Computed values

When Be3N2 (space group No. 194) ((0001) plane strained biaxially by +1.2%) is calculated with hybrid DFT (HSE06), the calculated band gap is 4.71 eV. When Be3N2 (Ia-3) is measured, the band gap is 3.8 eV (film, ellipsometry).
We ran DFT (PBEsol) on GeSiSn (space group No. 12) (remark: without LO-TO splitting) and found that its top optical phonon is 421 cm⁻¹.
We ran DFT (r2SCAN) on GeTaV (space group No. 69) and found that its energy of formation is -0.21 eV per atom.
We ran PET-MAD-S 1.6+D3(BJ) (machine-learned potential) on S2Sn (space group No. 166) ((0001) plane strained biaxially by -0.8%) and found that its volume is 22.7 Å³ per atom.
We ran DFT (PBEsol) on VS (space group Pnma) (+0.5% biaxial strain in the (001) plane) and found that its longest distance from S to its first shell of neighbours is 2.467 Å and its strain normal to the (001) plane is -0.442 %.
When Mo2CrMn3 (space group R-3m) is calculated with DFT (PBEsol), the lowest optical phonon at the zone centre (negative if imaginary) is 142.6 cm⁻¹.
We ran vdW-DF2 on PbHOBr (space group P63mc) (remark: without LO-TO splitting) and found that its top optical phonon is 3434 cm⁻¹.
We ran HSE06+D3 on Al2SeS (space group P3m1) and found that its calculated band gap is 2.23 eV.
When AlAuHg2S4 (space group No. 121) is calculated with hybrid DFT (HSE06), the calculated smallest direct gap is 0.945 eV.
When Au2SbSn (space group No. 166) ((11-20) biaxial strain, ε∥ = +1.5%, ε⊥ = 0) is calculated with PET-OMat-S (machine-learned potential) (remark: without LO-TO splitting), the top optical phonon is 108 cm⁻¹.
When HfScTa4 (space group No. 216) is calculated with hybrid DFT (HSE06), the calculated band gap is 0.00 eV.
When As3Ga2In2P (space group No. 160) ((10-10) plane strained biaxially by +3%) is calculated with DFT (r2SCAN) (remark: without LO-TO splitting), the top optical phonon is 310 cm⁻¹.
We ran r²SCAN+rVV10 on Te2W (space group No. 160) (remark: without LO-TO splitting) and found that its top optical phonon is 244 cm⁻¹.
When TaNb3V4Al4 (space group Pmm2) is calculated with DFT (PBEsol), the energy of formation is -0.19 eV per atom.
We ran SCAN on MgSi2YZn (space group No. 47) and found that its density of states within about 0.4 eV of the Fermi level is 0.295 states/eV per atom.
We ran DFT (r2SCAN) on L12 Pt3Sn ((111) plane strained biaxially by -0.5%) and found that its density of states within about 0.2 eV of the Fermi level is 0.290 states/eV per atom, its mean Fermi velocity is 3.225 10⁵ m/s, its energy relative to the unstrained cell is 0.842 meV/atom and its mean in-plane stress, positive in tension is -1.677 GPa.